First-principles data

Q: What does r2SCAN give for ordered Mg$_{0.5}$Hg$_{0.5}$S (P3m1) (temperature: 300 K)?
A: The κ$_{ph}$ is 3.5 W/m·K, the lattice thermal conductivity κ$_l$ in the absence of isotopic disorder is 3.5 W/m·K, the phonon thermal conductivity for a grain size of 100 nm is 2.6 W/m·K, the lattice heat diffusivity is 2.2 mm²/s, the isochoric heat capacity per unit volume is 1.55 MJ/(m³ K) and the heat-capacity-weighted anharmonic linewidth-to-frequency ratio in percent is 3.7.

Q: What does r2SCAN+U give for the manganese chromium tin oxide MnCrSnO$_6$ (P4$_2$nm) (temperature: 300 K)?
A: The lattice thermal conductivity along the a axis is 16 W/m·K, the lattice thermal conductivity along [010] is 16 W/m·K and the κ$_L$ along c is 19 W/m·K.

Task: estimate the r2SCAN+U result for SrLaMnTaO6 (Pc) (at 300 K).
Answer: lattice thermal conductivity along the a axis 3.0 W/m·K, lattice thermal conductivity along [010] 2.6 W/m·K and κ$_L$ along c 3.1 W/m·K

Task: estimate the r2SCAN+rVV10 result for the barium magnesium antimonide Ba$_2$MgSb$_2$ (Ibam) (temperature: 300 K).
Answer: κ$_{ph}$ 1.5 W/m·K, lattice thermal conductivity κ$_l$ in the absence of isotopic disorder 1.5 W/m·K, phonon thermal conductivity for a grain size of 100 nm 1.1 W/m·K, lattice heat diffusivity 1.4 mm²/s, isochoric heat capacity per unit volume 1.07 MJ/(m³ K) and heat-capacity-weighted anharmonic linewidth-to-frequency ratio in percent 1.8

Task: estimate the r2SCAN+rVV10 result for Sr$_6$N$_2$Te$_3$ (R-3c) (temperature: 300 K).
Answer: lattice thermal conductivity along the a axis 1.4 W/m·K, lattice thermal conductivity along [010] 1.4 W/m·K and κ$_L$ along c 2.0 W/m·K

Q: What does r2SCAN+U give for orthorhombic NaMnO$_2$ (temperature: 600 K)?
A: The lattice thermal conductivity along the a axis is 11 W/m·K, the lattice thermal conductivity along [010] is 3.1 W/m·K and the κ$_L$ along c is 3.0 W/m·K.

Q: What does r2SCAN+U give for SrMnSeO$_6$ (P312) (temperature: 600 K)?
A: The lattice thermal conductivity along the a axis is 6.8 W/m·K, the lattice thermal conductivity along [010] is 6.8 W/m·K and the κ$_L$ along c is 3.1 W/m·K.

Task: estimate the r2SCAN result for cubic spinel ZnIn$_2$S$_4$ (temperature: 600 K).
Answer: κ$_{ph}$ 3.0 W/m·K, lattice thermal conductivity κ$_l$ in the absence of isotopic disorder 3.0 W/m·K, phonon thermal conductivity for a grain size of 100 nm 1.9 W/m·K, lattice heat diffusivity 1.6 mm²/s, isochoric heat capacity per unit volume 1.88 MJ/(m³ K) and heat-capacity-weighted anharmonic linewidth-to-frequency ratio in percent 5.7

Q: What does r2SCAN+rVV10 give for MoTeSe (R3m) (temperature: 600 K)?
A: The κ$_{ph}$ is 11 W/m·K, the lattice thermal conductivity κ$_l$ in the absence of isotopic disorder is 11 W/m·K, the phonon thermal conductivity for a grain size of 100 nm is 6.7 W/m·K, the lattice heat diffusivity is 6.2 mm²/s, the isochoric heat capacity per unit volume is 1.77 MJ/(m³ K) and the heat-capacity-weighted anharmonic linewidth-to-frequency ratio in percent is 0.80.

Task: estimate the r2SCAN+rVV10 result for the magnesium telluride MgTe (F-43m) (temperature: 300 K).
Answer: κ$_{ph}$ 15 W/m·K, lattice thermal conductivity κ$_l$ in the absence of isotopic disorder 16 W/m·K, phonon thermal conductivity for a grain size of 100 nm 6.4 W/m·K, lattice heat diffusivity 13 mm²/s, isochoric heat capacity per unit volume 1.16 MJ/(m³ K) and heat-capacity-weighted anharmonic linewidth-to-frequency ratio in percent 0.83

Task: estimate the r2SCAN result for CaIr(BO$_3$)$_2$ (R-3) (temperature: 300 K).
Answer: κ$_{ph}$ 12 W/m·K, lattice thermal conductivity κ$_l$ in the absence of isotopic disorder 12 W/m·K, phonon thermal conductivity for a grain size of 100 nm 7.3 W/m·K, lattice heat diffusivity 4.8 mm²/s, isochoric heat capacity per unit volume 2.46 MJ/(m³ K) and heat-capacity-weighted anharmonic linewidth-to-frequency ratio in percent 1.2

Q: What does r2SCAN+rVV10 give for Ba$_3$Sc$_2$Bi$_4$ intermetallic (C2/m) (temperature: 300 K)?
A: The κ$_{ph}$ is 1.0 W/m·K, the lattice thermal conductivity κ$_l$ in the absence of isotopic disorder is 1.1 W/m·K, the phonon thermal conductivity for a grain size of 100 nm is 0.84 W/m·K, the lattice heat diffusivity is 1.0 mm²/s, the isochoric heat capacity per unit volume is 1.04 MJ/(m³ K) and the heat-capacity-weighted anharmonic linewidth-to-frequency ratio in percent is 1.4.

Task: estimate the r2SCAN+rVV10 result for YCl3 (C2/m) (at 300 K).
Answer: lattice thermal conductivity along the a axis 1.3 W/m·K, lattice thermal conductivity along [010] 1.2 W/m·K and κ$_L$ along c 0.60 W/m·K

Q: What does r2SCAN+U give for the magnesium cobalt fluoride Mg$_2$CoF$_6$ (R3) (temperature: 300 K)?
A: The κ$_{ph}$ is 6.1 W/m·K, the lattice thermal conductivity κ$_l$ in the absence of isotopic disorder is 6.1 W/m·K, the phonon thermal conductivity for a grain size of 100 nm is 4.1 W/m·K, the lattice heat diffusivity is 2.1 mm²/s, the isochoric heat capacity per unit volume is 2.85 MJ/(m³ K) and the heat-capacity-weighted anharmonic linewidth-to-frequency ratio in percent is 2.1.

Q: What does r2SCAN give for MoAl$_3$ intermetallic (C2/m) (temperature: 600 K) (remark: metallic, and in good metals electrons carry most of the heat; the lattice part leaves out scattering by electrons, so may be too high)?
A: The κ$_{ph}$ is 5.7 W/m·K, the lattice thermal conductivity κ$_l$ in the absence of isotopic disorder is 5.8 W/m·K, the phonon thermal conductivity for a grain size of 100 nm is 4.6 W/m·K, the lattice heat diffusivity is 2.2 mm²/s, the isochoric heat capacity per unit volume is 2.66 MJ/(m³ K) and the heat-capacity-weighted anharmonic linewidth-to-frequency ratio in percent is 1.5.

When MgSiO3 (enstatite, Pbca) is measured, the thermal conductivity is 4.47 W/(m K) (293 K) and the thermal conductivity is 4.34 W/(m K) (293 K).
Q: What does r2SCAN give for high-pressure clinoenstatite (MgSiO3) (C2/c) (at 300 K)?
A: The lattice thermal conductivity along the a axis is 10 W/m·K, the lattice thermal conductivity along [010] is 9.4 W/m·K and the κ$_L$ along c is 16 W/m·K.

Task: estimate the r2SCAN result for GdBO$_3$ (C2/c) (temperature: 300 K).
Answer: lattice thermal conductivity along the a axis 6.6 W/m·K, lattice thermal conductivity along [010] 6.7 W/m·K and κ$_L$ along c 7.8 W/m·K

Q: What does r2SCAN give for SrPtO3 (Cmcm) (at 600 K)?
A: The κ$_{ph}$ is 13 W/m·K, the lattice thermal conductivity κ$_l$ in the absence of isotopic disorder is 13 W/m·K, the phonon thermal conductivity for a grain size of 100 nm is 9.5 W/m·K, the lattice heat diffusivity is 4.2 mm²/s, the isochoric heat capacity per unit volume is 3.10 MJ/(m³ K) and the heat-capacity-weighted anharmonic linewidth-to-frequency ratio in percent is 1.5.

Q: What does r2SCAN+rVV10 give for the barium strontium calcium selenide Ba$_2$SrCaSe$_4$ (P2/m) (temperature: 600 K)?
A: The κ$_{ph}$ is 2.3 W/m·K, the lattice thermal conductivity κ$_l$ in the absence of isotopic disorder is 2.3 W/m·K, the phonon thermal conductivity for a grain size of 100 nm is 1.7 W/m·K, the lattice heat diffusivity is 1.8 mm²/s, the isochoric heat capacity per unit volume is 1.29 MJ/(m³ K) and the heat-capacity-weighted anharmonic linewidth-to-frequency ratio in percent is 3.0.

Task: estimate the r2SCAN+rVV10 result for Pb$_2$HgO$_2$Cl$_2$ (C2/m) (temperature: 300 K).
Answer: lattice thermal conductivity along the a axis 1.2 W/m·K, lattice thermal conductivity along [010] 1.1 W/m·K and κ$_L$ along c 0.80 W/m·K

Task: estimate the r2SCAN result for Sr$_2$Fe$_3$O$_3$Se$_2$ (Pbam) (temperature: 300 K).
Answer: κ$_{ph}$ 2.3 W/m·K, lattice thermal conductivity κ$_l$ in the absence of isotopic disorder 2.4 W/m·K, phonon thermal conductivity for a grain size of 100 nm 2.0 W/m·K, lattice heat diffusivity 0.99 mm²/s, isochoric heat capacity per unit volume 2.36 MJ/(m³ K) and heat-capacity-weighted anharmonic linewidth-to-frequency ratio in percent 3.0

Q: What does r2SCAN give for the yttrium rhodium oxide Y$_3$RhO$_6$ (R-3) (temperature: 600 K)?
A: The lattice thermal conductivity along the a axis is 6.5 W/m·K, the lattice thermal conductivity along [010] is 6.5 W/m·K and the κ$_L$ along c is 4.4 W/m·K.

Task: estimate the r2SCAN+U result for the magnesium cobalt oxide Mg$_3$CoO$_4$ (Cmmm) (temperature: 300 K).
Answer: lattice thermal conductivity along the a axis 28 W/m·K, lattice thermal conductivity along [010] 26 W/m·K and κ$_L$ along c 31 W/m·K

Q: What does r2SCAN+rVV10 give for the sodium samarium bromide Na$_3$SmBr$_6$ (R-3) (temperature: 300 K)?
A: The lattice thermal conductivity along the a axis is 0.51 W/m·K, the lattice thermal conductivity along [010] is 0.51 W/m·K and the κ$_L$ along c is 0.79 W/m·K.

Experiment gives ZnAs (Pbca) a thermal conductivity of 2 W/(m K) (295 K, total conductivity measured at 2-400 K).
Q: What does r2SCAN give for the zinc arsenide ZnAs (P-1) (temperature: 300 K) (remark: metallic, and in good metals electrons carry most of the heat; the lattice part leaves out scattering by electrons, so may be too high)?
A: The κ$_{ph}$ is 4.4 W/m·K, the lattice thermal conductivity κ$_l$ in the absence of isotopic disorder is 4.4 W/m·K, the phonon thermal conductivity for a grain size of 100 nm is 3.0 W/m·K, the lattice heat diffusivity is 2.3 mm²/s, the isochoric heat capacity per unit volume is 1.89 MJ/(m³ K) and the heat-capacity-weighted anharmonic linewidth-to-frequency ratio in percent is 3.3.

Task: estimate the r2SCAN+rVV10 result for MnSnS3 (Pnma) (at 300 K) (remark: metallic, and in good metals electrons carry most of the heat; the lattice part leaves out scattering by electrons, so may be too high).
Answer: κ$_{ph}$ 1.8 W/m·K, lattice thermal conductivity κ$_l$ in the absence of isotopic disorder 1.9 W/m·K, phonon thermal conductivity for a grain size of 100 nm 1.6 W/m·K, lattice heat diffusivity 0.98 mm²/s, isochoric heat capacity per unit volume 1.89 MJ/(m³ K) and heat-capacity-weighted anharmonic linewidth-to-frequency ratio in percent 3.0

Task: estimate the r2SCAN+U result for 8H hexagonal BaMnO$_3$ (temperature: 300 K).
Answer: κ$_{ph}$ 4.1 W/m·K, lattice thermal conductivity κ$_l$ in the absence of isotopic disorder 4.1 W/m·K, phonon thermal conductivity for a grain size of 100 nm 3.1 W/m·K, lattice heat diffusivity 1.7 mm²/s, isochoric heat capacity per unit volume 2.47 MJ/(m³ K) and heat-capacity-weighted anharmonic linewidth-to-frequency ratio in percent 1.6

Q: What does r2SCAN give for Ga-1212 Sr$_2$EuCu$_2$GaO$_7$ (temperature: 600 K)?
A: The κ$_{ph}$ is 1.9 W/m·K, the lattice thermal conductivity κ$_l$ in the absence of isotopic disorder is 1.9 W/m·K, the phonon thermal conductivity for a grain size of 100 nm is 1.8 W/m·K, the lattice heat diffusivity is 0.64 mm²/s, the isochoric heat capacity per unit volume is 3.00 MJ/(m³ K) and the heat-capacity-weighted anharmonic linewidth-to-frequency ratio in percent is 5.9.

Task: estimate the r2SCAN result for Sr2CrN3 (P-1) (at 300 K).
Answer: κ$_{ph}$ 4.3 W/m·K, lattice thermal conductivity κ$_l$ in the absence of isotopic disorder 4.3 W/m·K, phonon thermal conductivity for a grain size of 100 nm 2.9 W/m·K, lattice heat diffusivity 2.1 mm²/s, isochoric heat capacity per unit volume 2.07 MJ/(m³ K) and heat-capacity-weighted anharmonic linewidth-to-frequency ratio in percent 2.0

Task: estimate the r2SCAN+rVV10 result for the tin arsenide Sn$_3$As$_4$ (P-43m) (temperature: 300 K).
Answer: κ$_{ph}$ 9.5 W/m·K, lattice thermal conductivity κ$_l$ in the absence of isotopic disorder 9.9 W/m·K, phonon thermal conductivity for a grain size of 100 nm 5.1 W/m·K, lattice heat diffusivity 6.7 mm²/s, isochoric heat capacity per unit volume 1.43 MJ/(m³ K) and heat-capacity-weighted anharmonic linewidth-to-frequency ratio in percent 0.49

Task: estimate the r2SCAN result for YCuO3 (Pbcm) (at 300 K).
Answer: κ$_{ph}$ 10 W/m·K, lattice thermal conductivity κ$_l$ in the absence of isotopic disorder 10 W/m·K, phonon thermal conductivity for a grain size of 100 nm 6.0 W/m·K, lattice heat diffusivity 3.9 mm²/s, isochoric heat capacity per unit volume 2.64 MJ/(m³ K) and heat-capacity-weighted anharmonic linewidth-to-frequency ratio in percent 1.7

Task: estimate the r2SCAN result for SrTiTeO$_6$ (P-31c) (temperature: 300 K).
Answer: lattice thermal conductivity along the a axis 6.8 W/m·K, lattice thermal conductivity along [010] 6.8 W/m·K and κ$_L$ along c 3.9 W/m·K